PBE+D3(BJ) run on wurtzite BN, +3% axial strain in the [0001] direction finished: lowest optical phonon at the zone centre (negative if imaginary) = 467.9 cm⁻¹, mean electronic relative permittivity = 4.664 [lab value: unstrained BN (cubic): electronic permittivity 4.5 (polycrystal, 298 K, hot-pressed compact of crystallites, infrared reflectivity oscillator analysis)]
DFT-PBEsol run on RbNbO3 (space group Pm), on the lattice of KNbO3 finished: lowest optical phonon at the zone centre (negative if imaginary) = -30.85 cm⁻¹, mean electronic relative permittivity = 5.818, long-wavelength refractive index (mean over directions) = 2.412
DFT-PBE run on α-Co finished: lowest optical phonon at the zone centre (negative if imaginary) = 151.1 cm⁻¹
DFT-PBE run on BeSO4 (space group F-43m, #216) finished: lowest optical phonon at the zone centre (negative if imaginary) = -137.9 cm⁻¹
PET-OMat-S (machine-learned potential) run on HfWO4 (space group P4/mmm, #123) finished: lowest optical phonon at the zone centre (negative if imaginary) = 123.4 cm⁻¹
DFT-PBEsol run on wurtzite GaSb, -2% equibiaxial strain in (10-10) finished: lowest optical phonon at the zone centre (negative if imaginary) = 31.00 cm⁻¹
PET-OMat-S (machine-learned potential) run on Ag3ClBr2 (space group P-6m2, #187) finished: lowest optical phonon at the zone centre (negative if imaginary) = -28.52 cm⁻¹
PET-MAD-S 1.6 (machine-learned potential) run on RuSi2 (space group Fm-3m, #225) finished: lowest optical phonon at the zone centre (negative if imaginary) = 205.9 cm⁻¹
DFT-PBE run on ordered Ge0.75Si0.25 (space group C2/m, #12) finished: lowest optical phonon at the zone centre (negative if imaginary) = 62.94 cm⁻¹
DFT-PBEsol run on α-cristobalite GeO2 finished: lowest optical phonon at the zone centre (negative if imaginary) = 71.31 cm⁻¹, mean electronic relative permittivity = 2.960 [lab value: GeO2 (P42/mnm): electronic permittivity 4.4 (along c)]
MACE-MPA-0 (machine-learned potential) run on ordered Hf1.5Ti1.5C2 (space group P3m1, #156) finished: lowest optical phonon at the zone centre (negative if imaginary) = -35.80 cm⁻¹
DFT-PBE run on CsLuTi2O6 (space group Amm2, #38) finished: lowest optical phonon at the zone centre (negative if imaginary) = 17.05 cm⁻¹
PET-OMat-S (machine-learned potential) run on Al4P2AsSb (space group Pmm2, #25), -3% equibiaxial strain in (010) finished: lowest optical phonon at the zone centre (negative if imaginary) = 67.23 cm⁻¹
DFT-PBEsol run on Cr3Si-type Mo3Os, -2.4% equibiaxial strain in (001) finished: lowest optical phonon at the zone centre (negative if imaginary) = 88.27 cm⁻¹
DFT (LDA) run on MoSe2, nanosheet, at the lattice parameters of MoS2 finished: lowest optical phonon at the zone centre (negative if imaginary) = 172.6 cm⁻¹
SevenNet-l3i5 (machine-learned potential) run on Bi2RuAlO6 (space group P4/mmm, #123) finished: lowest optical phonon at the zone centre (negative if imaginary) = -164.3 cm⁻¹
DFT-PBE run on ordered Ga0.5Al0.5P (space group R3m, #160) finished: lowest optical phonon at the zone centre (negative if imaginary) = 82.14 cm⁻¹
AM05 run on zinc-blende SiGe (space group F-43m), +2.25% shear strain between [110] and [001] finished: lowest optical phonon at the zone centre (negative if imaginary) = 408.0 cm⁻¹
SevenNet-l3i5 (machine-learned potential) run on Mn2Ni4HgSi (space group R-3m, #166) finished: lowest optical phonon at the zone centre (negative if imaginary) = 68.65 cm⁻¹
rigid-ion Morse (force field) run on SnSi2O6 (space group C2, #5), +1.5% axial strain in the [100] direction finished: lowest optical phonon at the zone centre (negative if imaginary) = 91.02 cm⁻¹
PBE+D3(BJ) run on 1T-HfSe2 (space group P-3m1), at 1 GPa finished: lowest optical phonon at the zone centre (negative if imaginary) = 101.7 cm⁻¹
DFT (LDA) run on VS2 (space group P-3m1, #164), at the lattice parameters of HfS2 finished: lowest optical phonon at the zone centre (negative if imaginary) = -187.5 cm⁻¹
MACE-MPA-0 (machine-learned potential) run on ordered Sc0.5Ga0.5N (space group R3m, #160), at the lattice parameters of InGaN2 finished: lowest optical phonon at the zone centre (negative if imaginary) = 102.7 cm⁻¹
DFT-PBE run on CsGeI2Br (space group Pmmm, #47) finished: lowest optical phonon at the zone centre (negative if imaginary) = -102.7 cm⁻¹
DFT-PBEsol run on ScInO3 (space group R3c, #161) finished: lowest optical phonon at the zone centre (negative if imaginary) = 140.8 cm⁻¹, mean electronic relative permittivity = 4.800, long-wavelength refractive index (mean over directions) = 2.191, birefringence (extraordinary less ordinary index) = -0.069
MACE-MPA-0 (machine-learned potential) run on ordered MnP0.5As0.5 (space group Pmn2_1, #31) finished: lowest optical phonon at the zone centre (negative if imaginary) = 132.2 cm⁻¹
PET-OMat-S (machine-learned potential) run on VO2 (space group P4_2/mnm, #136), at the lattice parameters of SnO2 finished: lowest optical phonon at the zone centre (negative if imaginary) = -277.8 cm⁻¹
DFT-PBE run on pyrite-type MgTe2 (space group Pa-3, #205), +0.75% equibiaxial strain in (111) finished: lowest optical phonon at the zone centre (negative if imaginary) = 55.23 cm⁻¹
DFT-PBE run on rock-salt CdSe, +1.2% axial strain in the [111] direction finished: lowest optical phonon at the zone centre (negative if imaginary) = 79.48 cm⁻¹
rigid-ion Morse (force field) run on Li2MgSi2O6 (space group R-3, #148) finished: lowest optical phonon at the zone centre (negative if imaginary) = 42.20 cm⁻¹
EAM (force field) run on ZrTi2 (space group P6/mmm), +1.5% biaxial strain in the (0001) plane, other dimensions held finished: lowest optical phonon at the zone centre (negative if imaginary) = -58.83 cm⁻¹
DFT-PBEsol run on Sr2PbTiO6 (space group I4/m, #87) finished: lowest optical phonon at the zone centre (negative if imaginary) = -78.17 cm⁻¹